{"compound": "In14N9", "space_group": "I-4m2", "system": "(001) surface", "method": "r²SCAN+rVV10", "surface energy [J/m2]": 0.56}
{"compound": "Ca3CuAu6Ge4", "space_group": "Imm2", "system": "(121) surface", "method": "r2SCAN", "surface energy [J/m2]": 0.91}
{"compound": "sodium metagermanate (Na2GeO3)", "space_group": "Cmc21", "method": "r²SCAN+rVV10", "magnetic moment [μB/atom]": 0.00}
{"compound": "TiAlSi", "space_group": "P4/nmm", "method": "r2SCAN", "formation enthalpy [eV/atom]": -0.44}
{"compound": "Zr4BN2", "space_group": "Cmcm", "system": "(0 1 2) slab", "method": "r2SCAN", "surface energy [J/m2]": 2.09}
{"compound": "Ac2MgHfTe6", "space_group": "P21/c", "method": "r²SCAN+rVV10", "volume per atom [A^3/atom]": 31.6}
{"compound": "NaHf20Al5Te10", "space_group": "P4/m", "method": "r²SCAN+rVV10", "formation enthalpy [eV/atom]": -0.58}
{"compound": "double perovskite La2ZnRhO6", "method": "r2SCAN", "density ρ [g/cm3]": 7.23, "signed distance to the hull of all other phases (positive above) [meV per atom]": -10, "cohesive energy [eV/atom]": 5.69}
{"compound": "Sr2IrZn", "space_group": "R3m", "system": "(0001) slab", "method": "RPA, on RPBE's structures", "RPA adsorption energy of CO [eV]": -0.79}
{"compound": "Ni6As7", "space_group": "P-6m2", "system": "(0001) surface", "method": "r2SCAN", "non-dissociative H2S adsorption energy with the r2SCAN functional [eV]": -0.11}
{"compound": "ScMg2Rh3", "space_group": "P-3m1", "method": "r2SCAN", "compression modulus [GPa]": 136}
{"compound": "zinc selenate (ZnSeO4)", "space_group": "Pnma", "method": "G0W0 from r²SCAN (with r²SCAN's spin-orbit coupling added)", "minimum vertical band gap from one-shot GW with spin-orbit coupling [eV]": 5.45, "smallest vertical gap minus band gap by single-shot GW including spin-orbit effects [eV]": 0.04}
{"compound": "Rb2Pd3S4", "space_group": "Fmmm", "method": "r2SCAN", "volume per atom [A^3/atom]": 25.0}
{"compound": "Mo3Ga2N2", "space_group": "P-6m2", "system": "(0001) slab", "method": "r2SCAN", "surface energy [J/m2]": 1.64}
{"compound": "Y7Co6Al5", "space_group": "Pmc21", "method": "r2SCAN", "volume per atom [A^3/atom]": 19.2}
{"compound": "PrRhGe2", "space_group": "Cmcm", "system": "(1 3 1) slab", "method": "r2SCAN", "surface energy [J/m2]": 1.10}
{"compound": "Cr3B2", "space_group": "P4/mbm", "method": "r2SCAN", "compression modulus [GPa]": 249}
{"compound": "Ca2ThMoO4(PO4)2", "space_group": "I41/amd", "method": "a hybrid's calculation of manganese's light (HSE06 ΔSCF on r²SCAN+U's structure, scaled to measurement)", "luminescence energy of divalent manganese [eV]": 2.3}
{"compound": "NiZn15Si16P32", "space_group": "P2", "system": "neutral vacancy on the Zn sublattice (V_Zn)", "method": "r2SCAN", "net magnetic moment of the vacancy supercell relative to the pristine supercell [μB]": 0.04}
{"compound": "Cu2MoTe4", "space_group": "I-42m", "system": "neutral vacancy on the Cu sublattice (V_Cu)", "method": "r2SCAN", "net magnetic moment of the vacancy supercell relative to the pristine supercell [μB]": 0.00}
{"compound": "Fe5Pd", "space_group": "Cmmm", "method": "r2SCAN", "volume per atom [A^3/atom]": 12.5}
{"compound": "Cs2MgTe2", "space_group": "Ibam", "system": "(0 1 0) slab", "method": "r2SCAN", "surface energy [J/m2]": 0.12}
{"compound": "K4YBi3S8", "space_group": "R-3m", "method": "r²SCAN+rVV10", "compression modulus [GPa]": 50}
{"compound": "silver metaantimonate (AgSbO3)", "space_group": "P23", "system": "no spin", "method": "r2SCAN", "formation enthalpy [eV/atom]": -1.10}
{"compound": "Cu6NbO8", "space_group": "I422", "system": "(1 0 0) slab", "method": "r2SCAN", "H2O adsorption energy using the regularized-restored SCAN (r²SCAN) functional [eV]": -0.59, "NH3 adsorption energy using the regularized-restored SCAN (r²SCAN) functional [eV]": -0.91, "ΔEad(H2O) − ΔEad(NH3) from DFT with r²SCAN [eV]": 0.32}
{"compound": "LiAlSiO4", "space_group": "Pc", "method": "r2SCAN", "density ρ [g/cm3]": 2.60, "signed distance to the hull of all other phases (positive above) [meV per atom]": 30, "cohesive energy [eV/atom]": 6.03, "experiment": "LiAlSiO4 (low eucryptite): density = 2.63 g/cm³"}
{"compound": "AuInSe2", "space_group": "R-3m", "method": "HSE06", "computed band-gap energy [eV]": 0.74}
{"compound": "Co2As2O5", "space_group": "C2", "method": "r²SCAN+U", "max. atomic moment [μB]": 2.48, "magnetic polarization J [T]": 0.00, "lowest energy among non-FM spin configurations, referenced to FM [meV per magnetic atom]": -47}
{"compound": "GaCrSiO5", "space_group": "Pnma", "method": "r²SCAN, with HSE06's ε∞", "top of the phonon spectrum at Γ with the LO–TO correction applied [1/cm]": 1178}
{"compound": "Gd7Rh17", "space_group": "P-43m", "method": "r2SCAN", "magnetic moment [μB/atom]": 1.98}
{"compound": "Na3Pr2YO6", "space_group": "C2/c", "method": "HSE06", "remark": "4f levels left out", "computed band-gap energy [eV]": 5.48}
{"compound": "Co2CuTe", "space_group": "P-3m1", "system": "(0001) slab", "method": "r2SCAN", "surface energy [J/m2]": 0.07}